First-principles data

AFQMC predicts that zinc-blende beryllium telluride has a bulk modulus of 62 GPa. In the lab, it shows a bulk modulus of 66.8 GPa.
PET-OMat-S (machine-learned potential) gives HfAu2Al (P6_3/mmc, hexagonal) a bulk modulus of 138 GPa.
DFT (PBEsol) gives Sc4GaN5 (Immm) a bulk modulus of 213 GPa.
PET-OMAD-S (machine-learned potential) predicts that TaMoN2 (Cmc2_1, orthorhombic) has a bulk modulus of 333 GPa.
DFT (PBEsol) gives Cr6Al2GaC3 (C2/m, monoclinic) a bulk modulus of 190 GPa.
PET-OMAD-S (machine-learned potential) predicts that Nb2VC3 (P-3m1, trigonal) has a bulk modulus of 283 GPa.
MACE-MPA-0 (machine-learned potential) gives HgRhNiIn (F-43m, cubic) a bulk modulus of 131 GPa.
DFT (PBEsol) predicts that MgGeO3 (magnesium metagermanate) (C2/m, monoclinic) has a bulk modulus of 125 GPa. When MgGeO3 (ilmenite, R-3) is measured, the bulk modulus is 195 GPa.
DFT (PBEsol) predicts that Sc2H2O2SeS (Pm, monoclinic) has a bulk modulus of 58 GPa.
DFT (PBEsol) gives Hf2ZrIn9 (Fmmm, orthorhombic) a bulk modulus of 89 GPa.
DFT-LDA predicts that CaSnSe2 (P4/mmm, tetragonal) has a bulk modulus of 59 GPa.
MACE-MPA-0 (machine-learned potential) predicts that Mo2RhNi (Pmmm) has a bulk modulus of 256 GPa.
DFT (PBEsol) gives Ti5Co (Cmmm, orthorhombic) a bulk modulus of 132 GPa.
PET-MAD-S 1.6 (machine-learned potential) gives Al3Zn2Sn (P4/mmm, tetragonal) a bulk modulus of 68 GPa.
DFT (PBEsol) predicts that Nb7Mo (P4/mmm, tetragonal) has a bulk modulus of 192 GPa.
DFT (PBEsol) gives Li2GeMoN4 (I-4) a bulk modulus of 87 GPa.
PET-MAD-S 1.6 (machine-learned potential) gives In8PAs3Sb4 (R3m) a bulk modulus of 49 GPa.
MACE-MPA-0 (machine-learned potential) gives NbTaW (Imma, orthorhombic) a bulk modulus of 220 GPa.
PET-OMAD-S (machine-learned potential) gives BaAl2Te4 (Cccm, orthorhombic) a bulk modulus of 22 GPa.
DFT (PBEsol) gives tetragonal zirconia a bulk modulus of 191 GPa. Experiment gives ZrO2 (phase not stated) a bulk modulus of 212 GPa.
PET-MAD-S 1.6+D3(BJ) (machine-learned potential) gives C3BrN (P21/m) a bulk modulus of 12 GPa.
PET-MAD-S 1.6 (machine-learned potential) predicts that CsLi2As (R-3m, rhombohedral) has a bulk modulus of 20 GPa.
PET-OMat-S+D3(BJ) (machine-learned potential) predicts that MgCd3Sn2O8 (R-3m, rhombohedral) has a bulk modulus of 132 GPa.
HSE03 gives Ni2AgZn (P4/mmm, tetragonal) a bulk modulus of 138 GPa.